- ordered Mg<sub>0.2</sub>Hg<sub>0.4</sub>Zn<sub>0.4</sub>Se [No. 119], Ca dopant on a Mg site, 1 in every 5 substituted: DFT-HSE06 computed widest gap near the Fermi level 1.343 eV, computed gap between filled and empty levels 1.343 eV
- ordered In<sub>0.2</sub>Ga<sub>0.8</sub>N [No. 44]: GW (G₀W₀@r²SCAN) computed widest gap near the Fermi level 2.053 eV, computed gap between filled and empty levels 2.053 eV; vs expt.: In0.2Ga0.8N (alloy, P63mc): band gap = 2.66 eV (film, 45 nm, band-edge photoluminescence peak)
- cadmium sulphide [No. 186], neutral S vacancy (site 1 of 2), 32-atom host supercell: GW (G₀W₀@PBEsol) computed widest gap near the Fermi level 1.647 eV, computed gap between filled and empty levels 1.647 eV; vs expt.: undoped CdS (phase not stated): band gap = 2.4 eV (bulk macrocrystals)
- NaLiSiH6 [P312], neutral H vacancy, 72-atom cell: DFT-HSE06 computed widest gap near the Fermi level 2.349 eV, computed gap between filled and empty levels 0.923 eV, net spin moment of the cell 1 μB, largest spin moment on one atom 0.047 μB
- geikielite (magnesium titanate): DD-r²SCANH computed widest gap near the Fermi level 5.958 eV, computed gap between filled and empty levels 5.958 eV; vs expt.: band gap = 3.7 eV (298 K)
- β-selenium dioxide: HSE06+D3(BJ) computed widest gap near the Fermi level 5.192 eV, computed gap between filled and empty levels 5.192 eV
- wurtzite boron phosphide: DFT-HSE06 computed widest gap near the Fermi level 1.669 eV, computed gap between filled and empty levels 1.669 eV; vs expt.: BP (F-43m): band gap = 2.0 eV (298 K)
- TiPt<sub>3</sub>S<sub>3</sub>Se<sub>5</sub> [No. 8], neutral Se vacancy (site 5 of 5), 24-atom host supercell: HSE06+D3(BJ) computed widest gap near the Fermi level 0.291 eV, computed gap between filled and empty levels 0.291 eV
- ordered Hf<sub>0.5</sub>Zr<sub>0.5</sub>SnS<sub>4</sub> [No. 12], neutral Zr-on-Sn antisite defect, 24-atom host supercell: DD-RSH-CAM computed widest gap near the Fermi level 1.171 eV, computed gap between filled and empty levels 1.171 eV
- stannite Cu<sub>2</sub>HgSnSe<sub>4</sub>, Fe dopant on a Sn site, 1 in every 4 substituted: DFT-HSE06 computed widest gap near the Fermi level 0.301 eV, computed gap between filled and empty levels 0.000 eV, net spin moment of the cell 4 μB, largest spin moment on one atom 3.751 μB; vs expt.: undoped Cu2HgSnSe4 (stannite, I-42m): band gap = 0.17 eV (300 K, direct)
- cubic scandium nitride, Na dopant on a Sc site, 1 in every 16 substituted: rVV10 computed widest gap near the Fermi level 0.356 eV, computed gap between filled and empty levels 0.000 eV; vs expt.: undoped ScN (Fm-3m): band gap = 0.9 eV
- SrSbAsO<sub>6</sub> [No. 149]: DFT-HSE06 computed widest gap near the Fermi level 5.145 eV, computed gap between filled and empty levels 5.145 eV
- ordered Sn<sub>0.2</sub>Ge<sub>0.8</sub>S<sub>0.4</sub>Se<sub>0.6</sub> [No. 160], neutral Ge vacancy (site 1 of 4), 40-atom host supercell: DFT-r2SCAN (remark: doubtful: it relaxed to a cell whose proportions differ from the given one's by over 8%) computed widest gap near the Fermi level 0.688 eV, computed gap between filled and empty levels 0.000 eV
- ordered PtS<sub>1.5</sub>Se<sub>0.5</sub>, Sb dopant on a S site (site 3 of 3) in a sheet, 1 in every 18 substituted: DFT-HSE06 computed widest gap near the Fermi level 1.902 eV, computed gap between filled and empty levels 0.000 eV
- silver vanadium oxide [No. 2]: DFT-HSE06 computed widest gap near the Fermi level 2.194 eV, computed gap between filled and empty levels 2.194 eV; vs expt.: Ag2V4O11 (C2/m): band gap = 2.0 eV (nanostructure, diffuse reflectance)
- bromellite (beryllium oxide), Ge dopant on a Be site, 1 in every 36 substituted: TM computed widest gap near the Fermi level 3.581 eV, computed gap between filled and empty levels 3.581 eV; vs expt.: undoped BeO (P63mc): band gap = 10.6 eV
- Si6C5Ge [C222], neutral Ge-on-Si antisite (3-fold site), 72-atom cell: DFT (LDA) computed widest gap near the Fermi level 0.258 eV, computed gap between filled and empty levels 0.258 eV
- CuZnGaSe3 [Cm], In substituting for Zn, 1 in 6: mBJ computed widest gap near the Fermi level 0.633 eV, computed gap between filled and empty levels 0.000 eV
- silver thioarsenate [No. 31], Ge dopant on an Ag site (site 1 of 2), 1 in every 12 substituted: r²SCAN+D3(BJ)-ATM computed widest gap near the Fermi level 0.755 eV, computed gap between filled and empty levels 0.000 eV
- Zn<sub>2</sub>BiSbO<sub>6</sub> [No. 148], N dopant on an O site, 1 in every 18 substituted: DFT-HSE06 (remark: doubtful: the run may have ended in a false, metastable or unconverged electronic or spin state) computed widest gap near the Fermi level 2.419 eV, computed gap between filled and empty levels 0.000 eV, net spin moment of the cell 0.000 μB, largest spin moment on one atom 0.000 μB
- Mg<sub>3</sub>Cd<sub>3</sub>S<sub>2</sub>Te<sub>4</sub> [No. 1], Se dopant on a Te site (site 3 of 4), 1 in every 12 substituted: DFT-PBEsol computed widest gap near the Fermi level 1.131 eV, computed gap between filled and empty levels 1.131 eV
- zinc metasilicate ilmenite: LC-ωPBE computed widest gap near the Fermi level 11.87 eV, computed gap between filled and empty levels 11.87 eV
- In4GaAl2P7 [Imm2], neutral Al vacancy (site 1 of 2), 28-atom cell: DD-r²SCANH (remark: doubtful) computed widest gap near the Fermi level 0.510 eV, net spin moment of the cell 0.500 μB, largest spin moment on one atom 0.103 μB
- CrSeI [No. 11]: DFT-HSE06 computed widest gap near the Fermi level 1.434 eV, computed gap between filled and empty levels 1.434 eV, largest spin moment on one atom 3.197 μB
- VTe2H [R3m]: HSE06+D3(BJ) computed widest gap near the Fermi level 1.225 eV, computed gap between filled and empty levels 1.225 eV
- Cd7HgSe8 [P3m1], neutral Se vacancy (site 1 of 8), 48-atom cell: DFT-HSE06 computed widest gap near the Fermi level 1.363 eV, computed gap between filled and empty levels 1.363 eV
- ordered W<sub>0.5</sub>Mo<sub>0.5</sub>S<sub>2</sub> [No. 187], Br dopant on a S site (next to 3 Mo), 1 in every 16 substituted: DFT-PBEsol computed widest gap near the Fermi level 0.470 eV, computed gap between filled and empty levels 0.000 eV; vs expt.: undoped W0.5Mo0.5S2 (alloy, P63/mmc): band gap = 1.4 eV (photoluminescence at ambient conditions)
- Li<sub>3</sub>TaSSe<sub>3</sub> [No. 160], As dopant on a Se site, 1 in every 12 substituted: DFT-HSE06 computed widest gap near the Fermi level 1.811 eV, computed gap between filled and empty levels 1.169 eV, net spin moment of the cell 1 μB, largest spin moment on one atom 0.381 μB
- NaLaNiWO<sub>6</sub> [No. 11], Ca dopant on a Na site, 1 in every 4 substituted: r²SCAN+rVV10 computed widest gap near the Fermi level 2.123 eV, computed gap between filled and empty levels 0.000 eV
- ReOCl<sub>4</sub> [No. 79], N dopant on an O site, 1 in every 5 substituted: evGW0@r²SCAN (remark: doubtful) computed widest gap near the Fermi level 1.616 eV, computed gap between filled and empty levels 1.616 eV
- Cs<sub>2</sub>Hg<sub>3</sub>Sn<sub>2</sub>S<sub>8</sub> [No. 2]: DFT-HSE06 computed widest gap near the Fermi level 2.683 eV, computed gap between filled and empty levels 2.683 eV
- indium disilicate [No. 12], Ru dopant on an In site, 1 in every 6 substituted: HLE17 computed widest gap near the Fermi level 1.020 eV, computed gap between filled and empty levels 1.020 eV